Computed values

compound & space group & system & theory & remark & result & measured \\
\hline
Pb₅Cu₂(CO₃)(SO₄)₃(OH)₆ & Pmn2₁ & - & r²SCAN & - & crystallographic density D_x 5.62 g/cm³; energy above the convex hull of competing phases 0 meV atom⁻¹; cohesive energy of the solid 4.30 eV/atom & density 5.6 g/cm³ (caledonite) \\
Ba2RuO3 & Immm & - & r²SCAN & - & site magnetic moment (max.) 0.98 μ_B; saturation magnetic polarisation J_s 0.00 T; FM stabilisation energy against the most favourable competing order -24 meV per magnetic atom & - \\
Sr5Cu2N4 & P4/ncc & - & r²SCAN & - & total magnetic moment per atom 0.00 Bohr magnetons per atom & - \\
ditellurium pentoxide (Te₂O₅) & P2₁ & - & r2SCAN+rVV10 & - & electron density-of-states effective mass 1.25 m0; hole density-of-states effective mass 4.72 m0; smallest splitting between the lowest and next conduction bands near the conduction band minimum 2.02 eV; smallest principal value of the conduction-band effective mass tensor 0.55 m0; electron effective mass in the heaviest direction 2.45 m0; absolute CBM offset between spin channels 0.00 eV & - \\
Ca₂MoO₄(0 1 0) surface & Pbca & - & r2SCAN+U & - & surface energy γ 1.09 J/m^2 & - \\
Gd₂AgO₄ & Cmce & - & r²SCAN & - & crystallographic density D_x 8.18 g/cm³; energy above the convex hull of competing phases 4 meV atom⁻¹; cohesive energy of the solid 5.90 eV/atom & - \\
Co₂PdNb₄Te₁₂ & C2/m & - & r2SCAN+rVV10 & - & theoretical E_g 0.00 eV & - \\
LaGa6 & P4/nbm & - & r2SCAN+rVV10 & - & cell volume per atom 20.0 Å³/atom & - \\
rhombohedral lanthanum aluminate & R3̄c & - & HSE & - & theoretical E_g 5.32 eV & band gap 5.5 eV (rhombohedral perovskite, single crystal, 300 K, VUV optical absorption) \\
Sr₂Sc₂Sn₂O & I4/mmm & - & r2SCAN+rVV10 & - & theoretical E_g 0.00 eV & - \\
sulvanite-type copper tantalum telluride & - & - & r²SCAN & - & crystallographic density D_x 6.92 g/cm³; energy above the convex hull of competing phases -92 meV atom⁻¹; cohesive energy of the solid 3.91 eV/atom & - \\
Al₂TeSe₂ & I4₁md & - & r²SCAN & - & bulk elastic modulus 27 GPa & - \\
KRh₂P₂ & I4/mmm & - & r²SCAN & - & cell volume per atom 20.0 Å³/atom & volume 19.59 Å³/atom (diffraction) \\
pyrochlore erbium stannate & - & - & HSE06 with spin-orbit coupling where it matters, at 300 K & without spin-orbit coupling & density of states effective mass for electrons m_de with the HSE06 hybrid functional 0.34 m0 & - \\
Mn₃Fe₂Si₃(0001) surface & P6₃/mcm & slab: large & RPBE & - & DFT-RPBE adsorption energy E_ads of N -0.26 eV & - \\
SrCu(0001) surface & P6₃/mmc & - & r2SCAN+rVV10 & - & surface energy γ 0.39 J/m^2 & - \\